Calculated properties

compound & symmetry & case & method & volume [Å³ per atom] & measured \\
\hline
trigonal Hf$_2$CN$_4$ & P$\bar{3}$m1, trigonal & +3% biaxial strain in the (0001) plane & SCAN+rVV10 & 12.5 & - \\
orthorhombic Pt$_5$Al & Cmmm, orthorhombic & - & DFT-r2SCAN & 14.9 & - \\
rock-salt YSe & Fm-3m & at 1.5 GPa & rSCAN & 23.4 & YSe (Fm-3m) at ambient pressure: volume 23.19 Å³/atom (diffraction) \\
rhombohedral In$_2$Ga$_4$AlSb$_7$ & R3m, rhombohedral & +3% biaxial strain in the (11-20) plane & DFT-r2SCAN & 32.1 & - \\
cubic TiVFeCo & F$\bar{4}$3m, cubic & -0.8% biaxial strain in the (001) plane & MACE-MPA-0 (machine-learned potential) & 12.4 & - \\
monoclinic Ga$_2$Al$_6$N$_6$AsP & Cm, monoclinic & - & DFT-PBEsol & 12.9 & - \\
hcp argon & - & at 2 GPa & r2SCAN+rVV10 & 28.0 & - \\
Li2SnGeS4 & Cm & - & DFT-PBEsol & 20.4 & - \\
tetragonal Tl$_2$ZnF$_4$ & I4/mmm, tetragonal & +1% biaxial strain in the (001) plane & DFT-r2SCAN & 16.9 & - \\
SnPt2S2Se4 & P3m1 & -1.2% uniaxial strain along [1-100] & r2SCAN+D3(BJ) & 21.8 & - \\
Mg2Y3Sn & P-3m1 & - & WC & 25.7 & - \\
tetragonal TiFePd$_2$ & I4/mmm, tetragonal & - & r2SCAN-L & 14.5 & - \\